| compound | symmetry | case | theory | calculated band gap [eV] | measured |
|---|---|---|---|---|---|
| trigonal Hg3ZnS2Te2 | P3m1 | +2.4% biaxial strain in (0001), no Poisson relaxation | vdW-DF2 | 0.00 | - |
| tetragonal Nb5WMo4 | P4/mmm | - | HSE06 hybrid DFT | 0.00 | - |
| tetragonal NbTe4 (niobium tetratelluride) | P4/mcc | +1.5% biaxial strain in (100), no Poisson relaxation | BLYP | 0.00 | unstrained NbTe4 (P4/mcc): band gap 0 eV (metallic, no gap) |
| LaSO | Cmce | +3.6% shear strain between [100] and [001] | SCAN | 1.83 | unstrained LaSO (Cmce): band gap 2.56 eV (powder, diffuse reflectance) |
| rhombohedral Fe4ZnGa3 | R-3m | -1.6% [1-100] uniaxial strain | HSE06 hybrid DFT | 0.00 | - |
| tetragonal MoAlGe | I4mm | - | HSE06 hybrid DFT | 0.00 | - |
| orthorhombic K2PdSe2 | Cmc21 | same cell size and shape as K2PdS2 | DFT (PBEsol) | 1.01 | - |
| cubic FeGa12 | Im-3 | same cell size and shape as FeAl12 | DFT (PBEsol) | 0.00 | - |
| orthorhombic Pt2FeCo | Imm2 | - | PBEsol+DMFT | 0.00 | - |
| monoclinic C4H10N2Se4 | P21/c | - | r²SCAN+D3(BJ) | 0.00 | - |
| MgCr5Te8 | F-43m | - | HSE06 hybrid DFT | 0.00 | - |
| Co2Ag2CuRu | C2/m | - | HSE06 hybrid DFT | 0.00 | - |
| hexagonal CdAl2C | P63/mmc | same cell size and shape as GaAl2C | AM05 | 0.00 | - |
| Al6TeSe2S3 | P3m1 | - | r²SCAN+D4 | 0.65 | - |
| monoclinic Ag2CdSiS3Te | Cm | - | r2SCAN meta-GGA | 0.95 | - |
| triclinic C7H5NS5 | P-1 | -1% [100] uniaxial strain | HSE06+D3(BJ) | 1.72 | - |